ZrSSe (P3m1) by HSE06@PBE => calculated band gap 1.3 eV [lab value: ZrSSe (alloy, P-3m1): band gap = 1.32 eV (optical absorption)]